First-principles data

CSi₅ in P3m1, No. 156 by r2SCAN → elastic constant C33 284.3 GPa, elastic constant C44 70.81 GPa, Poisson's ratio (Hill average) 0.226, Vickers hardness (empirical estimate) 11.01 GPa, longitudinal speed of sound in a polycrystal 9.040 km/s, transverse speed of sound in a polycrystal 5.380 km/s
O₂PbSeZr in P4/mmm, No. 123, fixed BaZrO₂Se cell by PBE → elastic constant C33 156.6 GPa, elastic constant C44 25.99 GPa, Poisson's ratio (Hill average) 0.262, longitudinal speed of sound in a polycrystal 4.700 km/s, transverse speed of sound in a polycrystal 2.668 km/s, elastic Debye temperature 323.9 K
wurtzite CdTe in P63mc by PBE → elastic constant C33 63.48 GPa, elastic constant C44 11.33 GPa, Poisson's ratio (Hill average) 0.333, longitudinal speed of sound in a polycrystal 3.105 km/s, transverse speed of sound in a polycrystal 1.554 km/s, elastic Debye temperature 157.3 K [experiment: CdTe (F-43m): Debye temperature = 162.7 K (single crystal, from elastic constants); CdTe (zincblende, F-43m): Poisson's ratio = 0.41, longitudinal speed of sound = 3.35 km/s, transverse speed of sound = 1.7 km/s (300 K)]
Ba₈Bi₄H₂O in I4/mmm, No. 139 by PBEsol → elastic constant C33 66.36 GPa, elastic constant C44 15.54 GPa, Poisson's ratio (Hill average) 0.248, longitudinal speed of sound in a polycrystal 3.093 km/s, transverse speed of sound in a polycrystal 1.791 km/s, elastic Debye temperature 182.8 K
Zn2SeTe in P3m1 by PBE+rVV10L → elastic constant C33 100.8 GPa, elastic constant C44 19.17 GPa, Poisson's ratio (Hill average) 0.304, longitudinal speed of sound in a polycrystal 3.913 km/s, transverse speed of sound in a polycrystal 2.075 km/s, elastic Debye temperature 232.8 K
AlN₃ScY in P3m1, No. 156 by PBEsol → elastic constant C33 428.8 GPa, elastic constant C44 124.9 GPa, Poisson's ratio (Hill average) 0.248, longitudinal speed of sound in a polycrystal 8.569 km/s, transverse speed of sound in a polycrystal 4.959 km/s, elastic Debye temperature 731.4 K
KS₂Y in R-3m, No. 166 by PBE → elastic constant C33 72.07 GPa, elastic constant C44 24.85 GPa, Poisson's ratio (Hill average) 0.235, longitudinal speed of sound in a polycrystal 5.134 km/s, transverse speed of sound in a polycrystal 3.022 km/s, elastic Debye temperature 335.9 K
MgTiO3 in R-3, on the lattice of MgSiO3 by r2SCAN → elastic constant C33 447.1 GPa, elastic constant C44 133.6 GPa
AsTa in P-62m, No. 189 by PBEsol → elastic constant C33 249.2 GPa, elastic constant C44 70.97 GPa, Poisson's ratio (Hill average) 0.368, longitudinal speed of sound in a polycrystal 4.324 km/s, transverse speed of sound in a polycrystal 1.978 km/s, elastic Debye temperature 245.1 K
Ni₂Sc₂SnTe in R3m, No. 160 by PBEsol → elastic constant C33 192.4 GPa, elastic constant C44 67.55 GPa
rutile GeO2 in P42/mnm by PBEsol → elastic constant C33 535.8 GPa, elastic constant C44 141.8 GPa, Poisson's ratio (Hill average) 0.258, longitudinal speed of sound in a polycrystal 8.124 km/s, transverse speed of sound in a polycrystal 4.638 km/s, elastic Debye temperature 726.4 K [experiment: C33 = 599.4 GPa (single crystal, ultrasonics), C44 = 161.5 GPa (rutile structure, 298 K), Poisson's ratio = 0.26 (tetragonal), longitudinal speed of sound = 8.56 km/s (rutile, 293 K, Hill average of single-crystal elastic constants, ultrasonic pulse), transverse speed of sound = 4.9 km/s (rutile, 298 K), Debye temperature = 773.3 K (rutile, 293 K, from elastic constants, Hill average of single-crystal elastic constants, ultrasonic pulse)]
NbS₈W₃ in P-6m2, No. 187 by GFN1-xTB (tight binding) → elastic constant C33 85.92 GPa, elastic constant C44 6.46 GPa
CSi in P-6m2, No. 187 by PBEsol → elastic constant C33 533.9 GPa, elastic constant C44 102.6 GPa, Poisson's ratio (Hill average) 0.188, longitudinal speed of sound in a polycrystal 11.60 km/s, transverse speed of sound in a polycrystal 7.191 km/s, elastic Debye temperature 1064 K [experiment: CSi (3C, F-43m): Debye temperature = 1200 K (quoted as acoustic-phonon Debye temperature, approximate); CSi (phase not stated): longitudinal speed of sound = 12000 m/s (ceramic, sintered, typical value), transverse speed of sound = 7485 m/s (ceramic); CSi (α, P63mc): Poisson's ratio = 0.14 (ceramic, sintered)]
CdSe in P3₂21, No. 154 by PBE+D3(BJ) → elastic constant C33 69.30 GPa, elastic constant C44 15.84 GPa
rutile O₂Sn in P4₂/mnm, No. 136 by LDA → elastic constant C33 428.6 GPa, elastic constant C44 93.80 GPa, Poisson's ratio (Hill average) 0.307 [experiment: C33 = 449.6 GPa (cassiterite (rutile structure), 298 K), C44 = 103.1 GPa (cassiterite (rutile structure), 298 K), Poisson's ratio = 0.29 (single crystal, Voigt-Reuss-Hill average of ultrasonic elastic constants)]
Pb₄PtRh in I422, No. 97 by PBE → elastic constant C33 120.3 GPa, elastic constant C44 17.22 GPa, Poisson's ratio (Hill average) 0.359, longitudinal speed of sound in a polycrystal 2.869 km/s, transverse speed of sound in a polycrystal 1.344 km/s, elastic Debye temperature 156.8 K